Au2CuSn [R3m] by GGA-PBEsol -> enthalpy of formation -0.03 eV/atom
ordered Al0.25Sc0.25In0.5N [C2/m] by GGA-PBEsol -> enthalpy of formation -0.66 eV/atom
TiAgAl [Immm] by SCAN -> density of states N(E) averaged over approximately EF ± 0.2 eV 0.873 states/eV per atom
HgB2C8N8 [P-3m1] by SG4 (remark: doubtful: it includes the strain energy of another functional's geometry) -> enthalpy of formation 0.44 eV/atom
AlSiCN [P3m1], at 8 GPa by WC -> computed direct band gap 4.426 eV
In5SnSb3Te [P1] by PET-OMat-S (machine-learned potential) -> lowest zone-centre optic mode frequency (negative when imaginary) 38.92 cm⁻¹
V2CP MAX phase [P63/mmc] by GGA-PBEsol -> ρph(300 K) in the ab plane 21.14 μΩ-cm, c-axis ρe-ph at 300 K 15.53 μΩ-cm, electron-phonon coupling strength λ 0.341, electron mean free path at 300 K 6.801 nm
ZnCu7 [Fm-3m] by PBEsol+SOC -> density of states N(E) averaged over approximately EF ± 0.2 eV 0.312 states/eV per atom
Cu3Au-type ZrIr3 by PET-OMAD-S (machine-learned potential) -> V/N 15.2 Å3/atom [observed: volume = 15.29 Å³/atom (diffraction)]
Ga2Al4N3As3 [P3m1] by PET-MAD-S 1.6 (machine-learned potential) -> enthalpy of formation -0.50 eV/atom
In2Al5Sb7 [R3m] by r²SCAN -> vt (polycrystal) 2.502 km s⁻¹, elastic Debye temperature θD 263.6 K
manganese(II) telluride (MnTe) [Cmc2_1] by PBE0-1/3 -> net magnetization 0.00 μ_B/atom